DFT results

## B2 cesium iodide
BLYP results
lattice parameter along the a axis: 4.822 Å
lab value: a = 4.567 Å (CsCl type, powder, 300 K, X-ray diffraction)

## iron aluminate spinel
PBEsol results
lattice parameter along the a axis: 8.129 Å
lab value: a = 8.135 Å (hercynite (spinel))

## monoclinic germanium phosphide
HSE06 results
remark: it relaxed far from the starting structure
lattice parameter along the a axis: 17.300 Å
b lattice parameter: 3.625 Å
unit cell dimension c: 10.067 Å
lattice angle β: 111.21 degrees
lab value: a = 15.14, b = 3.638, c = 9.19 Å (on the paper's own axes)

## rutile-type cobalt(II) fluoride
r2SCAN-L results
lattice parameter along the a axis: 4.667 Å
unit cell dimension c: 3.222 Å
lab value: a = 4.695, c = 3.18 Å (rutile)

## NdAlO3 (space group R-3c)
revPBE results
lattice parameter along the a axis: 5.417 Å
unit cell dimension c: 13.095 Å
lab value: a = 5.322, c = 12.929 Å (neutron powder diffraction)

## CrB-type ScSi (space group Cmcm)
r2SCAN results
lattice parameter along the a axis: 3.992 Å
b lattice parameter: 9.892 Å
unit cell dimension c: 3.663 Å
lab value: a = 3.988, b = 9.882, c = 3.659 Å (powder, experimental cell quoted from ICSD 42946, on the paper's own axes)

## corundum-type Mg₄Ta₂O₉
HSEsol results
lattice parameter along the a axis: 5.125 Å
unit cell dimension c: 13.921 Å
lab value: a = 5.163, c = 14.035 Å (single crystal, single-crystal X-ray diffraction)

## strontium yttrium niobate (space group No. 14)
r2SCANh results
lattice parameter along the a axis: 5.795 Å
b lattice parameter: 5.872 Å
unit cell dimension c: 10.047 Å
lattice angle β: 125.03 degrees

## ScAg₂ (space group No. 139)
PBE0 results
lattice parameter along the a axis: 3.543 Å
unit cell dimension c: 8.978 Å
lab value: a = 3.519, c = 8.992 Å (MoSi2 type)

## antimony sulfobromide (space group No. 62)
revPBE+D3 results
lattice parameter along the a axis: 8.098 Å
b lattice parameter: 3.914 Å
unit cell dimension c: 9.551 Å
lab value: a = 8.178, b = 3.934, c = 9.7 Å (diffraction, on the paper's own axes)

## BGSe (space group No. 7)
rVV10 results
lattice parameter along the a axis: 7.775 Å
b lattice parameter: 6.637 Å
unit cell dimension c: 14.932 Å
lattice angle β: 121.15 degrees
lab value: a = 7.625, b = 6.511, c = 14.702 Å (X-ray diffraction, on the paper's own axes)

## neodymium(III) telluride (space group No. 62)
AM05 results
lattice parameter along the a axis: 12.221 Å
b lattice parameter: 4.374 Å
unit cell dimension c: 11.771 Å
lab value: a = 12.186, b = 4.387, c = 11.869 Å (153 K, diffraction, on the paper's own axes)

## rock salt strontium sulfide (space group No. 225)
r2SCANh results
lattice parameter along the a axis: 6.037 Å
lab value: a = 6.02 Å (cubic)

## fcc nickel
r2SCAN results
lattice parameter along the a axis: 3.478 Å
lab value: a = 3.524 Å (fcc)

## delta-niobium nitride
vdW-DF-cx results
lattice parameter along the a axis: 4.391 Å
lab value: a = 4.39 Å (cubic, 298 K)

## CsCl-type TlBr (space group Pm-3m)
r2SCAN+rVV10 results
lattice parameter along the a axis: 3.946 Å
lab value: a = 3.97 Å (cubic)

## PbBiO2Cl (space group Cmcm)
revPBE results
lattice parameter along the a axis: 5.777 Å
b lattice parameter: 13.047 Å
unit cell dimension c: 5.704 Å
lab value: a = 5.627, b = 12.425, c = 5.575 Å (diffraction, on the paper's own axes)

## K2Zn(CN)4 (space group Fd-3m)
optB88-vdW results
lattice parameter along the a axis: 12.454 Å
lab value: a = 12.565 Å (spinel)

## Ba₂B₆O₉(OH)₄ (space group No. 4)
LAK results
lattice parameter along the a axis: 6.863 Å
b lattice parameter: 8.755 Å
unit cell dimension c: 8.531 Å
lattice angle β: 100.49 degrees

## Ti2Ag (space group I4/mmm)
PBE results
lattice parameter along the a axis: 2.935 Å
unit cell dimension c: 12.091 Å
lab value: a = 2.95 Å (MoSi2 type (C11b))

## xenotime-type lutetium phosphate
r2SCANh results
lattice parameter along the a axis: 6.789 Å
unit cell dimension c: 5.945 Å
lab value: a = 6.792, c = 5.955 Å (zircon)

## Cu3Au-type PdAu₃
AM05 results
lattice parameter along the a axis: 4.022 Å

## berthierite (FeSb₂S₄)
PBE0 results
lattice parameter along the a axis: 11.657 Å
b lattice parameter: 3.765 Å
unit cell dimension c: 14.663 Å
lab value: a = 11.385, b = 3.765, c = 14.147 Å (orthorhombic berthierite, Pnma setting, powder XRD, on the paper's own axes)

## lanthanum tritelluride (space group No. 63)
B3LYP results
remark: it relaxed far from the starting structure
lattice parameter along the a axis: 4.489 Å
b lattice parameter: 34.611 Å
unit cell dimension c: 4.490 Å
lab value: a = 4.405, c = 4.42 Å (on the paper's own axes)